Computed values

Stillinger-Weber (force field) predicts that HgTe (mercury telluride) in F$\bar{4}$3m, #216 (uniaxial [111] strain of +1%) has a V/N of 34 Å3/atom. Experimentally, unstrained HgTe (F-43m) has a volume of 33.70 Å³/atom (diffraction).

PBEsol predicts that rhombohedral KNbO3 in R3m (+3% uniaxial strain along [11-20]) has a V/N of 13 Å3/atom. As measured, unstrained KNbO3 (P4mm) has a volume of 12.98 Å³/atom (diffraction).

r2SCAN+rVV10 predicts that SrPbO3 in C2/m has a V/N of 16 Å3/atom. When SrPbO3 (Pnma) is measured, the volume is 14.54 Å³/atom (diffraction).

MS1 predicts that CaOsPtSi2 in I-4m2 has a V/N of 17 Å3/atom.

r2SCAN predicts that Cs$_{3}$Na$_{3}$H$_{4}$F$_{2}$ in Amm2, #38 has a V/N of 23 Å3/atom.

r2SCAN gives BaAg2GaS4 in I-42m a V/N of 23 Å3/atom.

AM05 gives KIn$_{3}$F$_{4}$ in Pm, #6 a V/N of 20 Å3/atom.

PET-OMAD-S (machine-learned potential) gives MgHfIrAl in F$\bar{4}$3m, #216 a V/N of 16 Å3/atom.

HSEsol gives BTaO$_{4}$ in F$\bar{4}$3m, #216 a V/N of 18 Å3/atom. In the lab, BTaO4 (I41/amd) shows a volume of 8.82 Å³/atom (diffraction).

LDA gives Y$_{2}$Ta$_{2}$GeSi in P4mm, #99 a V/N of 20 Å3/atom.

HSE06 predicts that InGaAsBi in P3m1, #156 has a V/N of 30 Å3/atom.

rSCAN gives CaIr2SiP in I4mm a V/N of 16 Å3/atom.

PET-OMat-S+D3(BJ) (machine-learned potential) predicts that AgHSe in Aem2, #39 (under biaxial strain of +3% in the (100) plane) has a V/N of 20 Å3/atom.

PET-MAD-S 1.6 (machine-learned potential) predicts that ZrTi$_{3}$Zn$_{4}$ in P4mm, #99 has a V/N of 16 Å3/atom.

r2SCAN predicts that Si5GeSn4 in R3m (at 4 GPa) has a V/N of 25 Å3/atom.

HSE06 predicts that Gd2S3-type scandia has a V/N of 10 Å3/atom. Experimentally, Sc2O3 (Ia-3) has a volume of 11.92 Å³/atom (diffraction).

HSE12 predicts that SrAg$_{2}$S$_{2}$ in P$\bar{3}$m1, #164 has a V/N of 22 Å3/atom.

HSE06 gives TiMo$_{2}$CN$_{2}$ in Cm, #8 a V/N of 10 Å3/atom.

HSE06 gives HgAl$_{2}$ in Fm$\bar{3}$m, #225 a V/N of 20 Å3/atom.

HISS predicts that Mg3CdPt4In4 in P-43m has a V/N of 21 Å3/atom.

PBEsol predicts that CoPt$_{2}$Sn in P4/mmm, #123 (remark: not the ground state) has a V/N of 15 Å3/atom.

MACE-MPA-0 (machine-learned potential) gives CsBe$_{4}$P$_{3}$ in P4/mmm, #123 (uniaxial [100] strain of +2%) a V/N of 17 Å3/atom.

HSE06 gives Zr$_{2}$CrPt in Cmmm, #65 (remark: doubtful) a V/N of 19 Å3/atom.

r2SCAN gives ZrPtPdZn in Imm2, #44 a V/N of 16 Å3/atom.

r2SCAN predicts that HfPbO$_{4}$ in Pmmm, #47 has a V/N of 13 Å3/atom.

r2SCAN+D3(BJ) predicts that As$_{4}$Te$_{3}$ in R$\bar{3}$m, #166 (at a pressure of 1.5 GPa) has a V/N of 25 Å3/atom.

TM gives TiCoPtGa in I$\bar{4}$m2, #119 (at a pressure of 8 GPa) a V/N of 13 Å3/atom.

PET-MAD-S 1.6 (machine-learned potential) predicts that KRb₃F₈ in Immm, orthorhombic has a V/N of 18 Å3/atom.

r2SCAN predicts that KS$_{8}$ in I$\bar{4}$m2, #119 has a V/N of 30 Å3/atom.

PBEsol gives zinc-blende indium nitride (at a pressure of 5 GPa) a V/N of 15 Å3/atom. Measurements on InN (P63mc) at ambient pressure find a volume of 15.39 Å³/atom (diffraction).

PET-OMat-S (machine-learned potential) gives Rh2CuAl3 in Cmmm a V/N of 13 Å3/atom.

EAM (force field) gives Pt$_{2}$Al$_{3}$ in P$\bar{3}$m1, #164 a V/N of 16 Å3/atom.